crystal	symmetry	system	theory	remark	result	measured
rubidium hexafluoroplatinate(IV)	P-3m1, #164	-	RPBE	doubtful: it includes the strain energy of another functional's geometry	ΔHf -2.14 eV atom⁻¹	-
YSc₂GaN₄	C2/m, #12	-1.2% uniaxial strain along [001]	DFT (r2SCAN)	-	hole conductivity effective mass (directional harmonic mean) 0.328 m₀	-
rutile HfO2	P42/mnm	-	revPBE	-	volume 13.1 Å3/atom	HfO2 (P21/c): volume = 11.53 Å³/atom (diffraction)
Zn3SeTe2	C2221	-	DFT (PBEsol)	-	hole conductivity effective mass (directional harmonic mean) 0.196 m₀; relative energy vs. I-4m2 ordering -4.674 meV atom⁻¹	-
Hf₂TiSiO₈	I-4m2, #119	+2% biaxial strain in the (001) plane	DFT (LDA)	-	conduction-band effective mass 1.64 m₀	-
ZrHf3O8	Cm	-	DFT (PBEsol)	-	ΔHf -3.62 eV atom⁻¹	-
Ti₂N₂O	Cmc2₁, #36	-	DFT (PBE)	doubtful: it includes the strain energy of another functional's geometry	ΔHf -1.80 eV atom⁻¹	-
Li2AuCuCd4	R3m	-	RPBE	doubtful: it includes the strain energy of another functional's geometry	ΔHf -0.17 eV atom⁻¹	-
hafnium titanate	I-4m2, #119	-0.75% biaxial strain in the (001) plane	PET-MAD-S 1.6 (machine-learned potential)	without LO-TO splitting	maximum zone-center phonon frequency (no LO-TO splitting) 693 cm^-1	-
NaMgHBr₂	Pmmm, #47	at 0.5 GPa	HSE06@PBE	-	calculated direct gap Eg,dir 5.111 eV	-
AsTe	Fm-3m, #225	+1% biaxial strain in the (001) plane	rev-vdW-DF2	-	lowest optical-branch frequency at the BZ center (negative for an imaginary mode) 124.8 cm^-1	-
TiZrS4	P3m1	-1.5% uniaxial strain along [11-20]	GLLB-SC	-	hole conductivity effective mass (directional harmonic mean) 0.435 m₀	-
pentaniobium trisilicide	I4/mcm, #140	+1% biaxial strain in the (001) plane	DFT (PBEsol)	-	strain perpendicular to the (001) plane -0.707 %	-
YBaCuRuO₅	P4mm, #99	-	DFT (PBEsol)	-	lattice constant a 3.901 Å; c-axis lattice parameter 7.452 Å; mass density 6.896 g/cm³; average nearest-neighbor distance ⟨dNN⟩ 2.092 Å; shortest Y–neighbor distance in the first coordination shell 2.339 Å; d_max from Y to its first coordination shell 2.473 Å	-
LaAgCoGe2	I-4m2	on the lattice of LaCuCoGe2	DFT (PBEsol)	-	average nearest-neighbor distance ⟨dNN⟩ 2.584 Å; mean distance between the silver site and the 4 closest atoms 2.438 Å	-
full-Heusler TaFe₂Al	Fm-3m, #225	-	PET-OMat-S (machine-learned potential)	-	volume 12.9 Å3/atom	-
HfTiN₂	Pmmn, #59	-	PET-OMat-S (machine-learned potential)	-	ΔHf -1.70 eV atom⁻¹	-
zinc blende SnGe	-	-1.5% biaxial strain in the (110) plane, other dimensions held	DFT (LDA)	-	electronic density of states near the Fermi level (within about 0.2 eV) 0.035 states/eV per atom; strain energy per atom 5.478 meV atom⁻¹; average in-plane stress (tensile positive) -2.155 GPa	-
orthorhombic lead(II) chloride	-	-1.6% uniaxial strain along [100]	DFT (PBEsol)	-	volume 25.4 Å3/atom	unstrained PbCl2 (Pnma): volume = 25.91 Å³/atom (diffraction)
InGaO₃	R-3, #148	-	PW91	-	conduction-band effective mass 0.17 m₀	-
Mn₃Ge	P6₃/mmc, #194	-	DFT (LDA)	-	magnetic moment per atom 1.05 μB/atom	Mn3Ge (D0_22, I4/mmm): saturation moment per atom = 0.23 μB (298 K, composition Mn3.4Ge)
L12-ordered PtFe₃	-	-	DFT (PBE)	-	K0 174 GPa	-
cubic perovskite rubidium zinc fluoride	Pm-3m, #221	-	DFT (r2SCAN)	-	static relative permittivity 7.5	-
TiPt₂S₂Se₄	-	2D form, +1% uniaxial strain along a shortest lattice vector	DFT (r2SCAN)	-	lattice constant a 3.642 Å; unit-cell edge length b 18.22 Å; average nearest-neighbor distance ⟨dNN⟩ 2.443 Å; thickness excluding van der Waals radii 3.121 Å; shortest Se–neighbor distance in the first coordination shell 2.471 Å; d_max from Se to its first coordination shell 2.651 Å	-